{"formula": "inverse trirutile Cr2TeO6", "case": "-0.75% biaxial strain parallel to (001)", "xc": "PBE", "remark": "not the ground state", "volume per atom [Å³ per atom]": 10.6, "lab value": "unstrained Cr2TeO6 (P42/mnm): volume 10.35 Å³/atom (diffraction)"}
{"formula": "Bi1 Na1 O2", "sg": "C2/c, No. 15", "xc": "PET-OMAD-S (machine-learned potential)", "lowest optical phonon frequency at Γ (imaginary shown as negative) [1/cm]": 70.78}
{"formula": "Co2 Ni2 Si5 Ti3", "sg": "Pmm2, No. 25", "xc": "AM05", "remark": "doubtful: it includes the strain energy of another functional's geometry", "ΔE_f [eV/atom]": -0.62}
{"formula": "S2 W1", "sg": "P63/mmc, No. 194", "case": "at p = 1 GPa", "xc": "GW (G0W0 from LDA)", "computed band gap [eV]": 1.24, "lab value": "S2 W1 (2H, P63/mmc) at ambient pressure: band gap 1.4 eV (bulk, indirect)"}